Calculated properties

| Crystal | Symmetry | Case | experimental value | Functional | Remark | E_f [eV per atom] |
|---|---|---|---|---|---|---|
| ordered Mg0.4Hg0.6O | Imm2, no. 44 | - | - | DFT (PBEsol) | - | -1.21 |
| Ge3Si7 | R3m | - | - | MACE-MPA-0 (machine-learned potential) | - | 0.01 |
| Ni3Nd2Si2 | P21/c, no. 14 | - | - | DFT (PBE) | - | -0.67 |
| alpha-BiB3O6 | C2 | - | - | SevenNet-l3i5 (machine-learned potential) | doubtful: it relaxed to a cell whose proportions differ from the given one's by over 8% | -2.16 |
| ordered PbSe0.25S0.75 | P4/mmm, no. 123 | - | - | DFT (PBEsol) | doubtful: it includes the strain energy of another functional's geometry | -0.53 |
| antiperovskite AlTi3C | - | - | - | DFT (r2SCAN) | doubtful: it includes the strain energy of another functional's geometry | -0.69 |
| Sn2Sb2O5 | P-3m1, no. 164 | - | - | SevenNet-0 (machine-learned potential) | doubtful: it includes the strain energy of another functional's geometry | -0.89 |
| AlGaNAs | P3m1, no. 156 | - | - | DFT (PBE) | - | -0.29 |
| ordered AlAs0.5Sb0.5 | Cm, no. 8 | Cm configuration, 61% heteroatomic pairs | - | PBE+D3 | doubtful: it includes the strain energy of another functional's geometry | -0.29 |
| NiCoSi2Sb2 | R3m, no. 160 | - | - | MACE-MPA-0 (machine-learned potential) | - | -0.07 |
| Pb7SSe3Te3 | Cm | - | - | PET-OMat-S (machine-learned potential) | - | -0.48 |
| PtPd2NiSi4 | Pm | - | - | PET-OMat-S (machine-learned potential) | - | -0.53 |
| Pt5Ca | P6/mmm, no. 191 | - | - | LAK | doubtful: it includes the strain energy of another functional's geometry | -0.60 |
| Ni2Ga3 | P-3m1, no. 164 | - | - | DFT (PBEsol) | doubtful: it includes the strain energy of another functional's geometry | -0.44 |
| MgTiO3 | Pm-3m | - | MgTiO3 (R-3): formation enthalpy -1576.2 kJ/mol | SevenNet-l3i5+D3(BJ) (machine-learned potential) | - | -2.56 |
| TaCr4C5 | R-3m | - | - | rev-vdW-DF2 | doubtful: it includes the strain energy of another functional's geometry | -0.02 |
| γ-Ge3N4 | - | - | Ge3N4 (phase not stated): formation enthalpy -65.3 kJ/mol (298 K) | optB86b-vdW | doubtful: it includes the strain energy of another functional's geometry | -0.13 |
| Pb3C2Ge | P63mc | - | - | MACE-MPA-0 (machine-learned potential) | doubtful: it includes the strain energy of another functional's geometry | 1.11 |
| Zr3O | P6322, no. 182 | - | - | SevenNet-l3i5 (machine-learned potential) | - | -1.37 |
| HfWO5 | Pmn21 | - | - | DFT (LDA) | - | -2.99 |
| GeSc2Se2Te2 | I-4m2 | - | - | DFT (PBE) | - | -0.97 |
| K4P3 | Cmcm | - | - | PET-OMat-S (machine-learned potential) | - | -0.39 |
| Al2GaSc2Sb5 | Cc, no. 9 | - | - | DFT (LDA) | doubtful: it includes the strain energy of another functional's geometry | -0.25 |
| Y3Si2I | P-3m1, no. 164 | - | - | DFT (PBE) | doubtful: it includes the strain energy of another functional's geometry | -0.90 |
| TiZr2TaSi8 | Amm2, no. 38 | - | - | LAK | doubtful: it includes the strain energy of another functional's geometry | -0.41 |
| ordered Ge1.5Si1.5N4 | R3, no. 146 | - | - | PET-MAD-S 1.6 (machine-learned potential) | - | -0.66 |
| ordered ZnS0.8Se0.2 | R3m, no. 160 | - | - | DFT (r2SCAN) | doubtful: it includes the strain energy of another functional's geometry | -0.95 |
| Bi2Na2SO3 | Imm2, no. 44 | - | - | MACE-MPA-0+D3(BJ) (machine-learned potential) | - | -1.31 |
| CrB-type CaSi | - | - | formation enthalpy -99.21 kJ/mol, or -0.5141 eV/atom (powder, 298 K, Knudsen effusion mass spectrometry and microbalance) | DFT (PBE) | doubtful: it includes the strain energy of another functional's geometry | -0.54 |
| ZnIn2S4 | Aem2 | - | - | DFT (LDA) | doubtful: it includes the strain energy of another functional's geometry | -0.69 |
| ordered Cd0.2Zn0.8S | I-4m2, no. 119 | - | - | PBE+D3 | doubtful: it includes the strain energy of another functional's geometry | -0.85 |
| CdPbSe2 | P3m1, no. 156 | - | - | PET-OMAD-S (machine-learned potential) | - | -0.40 |